First-principles data

AcZnAsO (P4/nmm), (100) surface, 8.3 Å film / rSCAN / ionization energy: 3.81 eV
trigonal InAlAs₂(112̄0) slab (P3m1), film thickness 16.6 Å / r2SCAN meta-GGA / ionization energy: 5.20 eV
tetragonal Si₇C(100) slab (I4̄2m), film thickness 7.8 Å / TASK / ionization energy: 4.76 eV
tetragonal Cu₅SnAs (P4/mmm), arsenic-site germanium (Ge(As)), 1 in every 4 substituted / r²SCAN+SOC / near-Fermi-level density of states (DOS, window half-width ≈ 0.4 eV): 0.275 states/eV per atom
Pd2Bi (P-62m) / BEEF-vdW (remark: doubtful: it includes the strain energy of another functional's geometry) / heat of formation: -0.20 eV/atom
YHfCoAs2 (P63mc), (10-10) surface, 10.4 Å film / DFT (PBEsol) / surface energy per unit area: 1.97 J/m^2
Zr8Cu (I4/mmm), (001) surface, 6.3 Å film / HSE06 hybrid DFT (remark: doubtful: it includes the strain energy of another functional's geometry) / surface energy per unit area: 1.50 J/m^2
β-Mn₂V₂O₇ (C2/m) / PET-OMat-S (machine-learned potential) / mean atomic volume: 13.3 Å3/atom; vs experiment: volume = 12.85 Å³/atom (diffraction)
monoclinic Ba₂ZnCdO₂S₂ (Cm) / DFT (PBEsol) / mean atomic volume: 22.1 Å3/atom
rhombohedral HfPt₂S₆ (R3̄) / r²SCAN+D3(BJ) / direction-averaged hole mass m_h (harmonic mean): 1.138 m₀
monoclinic NbCrTe₅(001) slab (P2₁/m), film thickness 20.1 Å / HISS / work function φ: 4.68 eV
tetragonal Y₄Ge₂N (I4/mmm), germanium-site arsenic (As(Ge)), 1 in every 10 substituted / r²SCAN+SOC / near-Fermi-level density of states (DOS, window half-width ≈ 0.4 eV): 0.600 states/eV per atom
delafossite CuAlO₂ (R3̄m), copper-site tungsten (W(Cu)), 1 in every 16 substituted / HSE06 hybrid DFT (remark: doubtful) / calculated widest DOS gap near the Fermi level E_F: 1.417 eV
tetragonal Ba₂SrGa (P4/mmm), barium-site rubidium (Rb(Ba)), 1 in every 16 substituted / HSE06 hybrid DFT / near-Fermi-level density of states (DOS, window half-width ≈ 0.4 eV): 0.791 states/eV per atom
rhombohedral Sc₄IrCu₂Al (R3̄m) / HSE06 hybrid DFT / near-Fermi-level density of states (DOS, window half-width ≈ 0.2 eV): 0.463 states/eV per atom
trigonal ScInW₂O₈ (P3̄m1), tungsten-site molybdenum (Mo(W)), 25% Mo doping / r²SCAN+rVV10 / calculated widest DOS gap near the Fermi level E_F: 2.967 eV / calculated highest occupied to lowest unoccupied eigenvalue gap: 2.967 eV